First-principles data

Experimentally, Sc2C (R-3m) has a = 3.337, c = 16.346 Å (295 K, powder X-ray diffraction). Sc2C (R-3m) was studied in r2SCAN meta-GGA, where its D_calc equals 3.170 g cm⁻³, its mean distance to the closest neighbouring atom equals 2.291 angstrom, its cell parameter a equals 3.342 angstrom, its unit-cell parameter c equals 16.56 angstrom and its Sc-site bond length averaged over the 3 nearest neighbours equals 2.291 angstrom.
MgCoSb (F-43m) was studied in GGA-PBEsol, where its lowest zone-center optical phonon frequency (negative if imaginary) equals 190.7 1/cm.
Ga5N2As2Sb (R3m) was studied in DFT-LDA, where its mean atomic volume equals 18.6 Å^3/atom.
Ca6CuAu2Bi3 (Immm) was studied in vdW-DF3-opt2, where its Ca2AuBi–Ca2CuBi mixing energy (Fm-3m endmembers as reference) equals 0.001 meV atom⁻¹.
Ga4SnSb2Te (I-42m) was studied in PET-OMAD-S (machine-learned potential) (remark: without LO-TO splitting), where its highest phonon wavenumber at q = 0 (without LO–TO splitting) equals 228 1/cm.
Pd5PtAg2 (P2/m) was studied in EAM (force field), where its lowest zone-center optical phonon frequency (negative if imaginary) equals 53.95 1/cm.
Na3TaS2Se2 (Fmm2) was studied in DFT-LDA, where its harmonic mean of the directional hole effective masses equals 0.666 m0.
Sb2S2Te (C2/m) was studied in rev-vdW-DF2, where its shortest Sb nearest-neighbor distance equals 2.684 angstrom.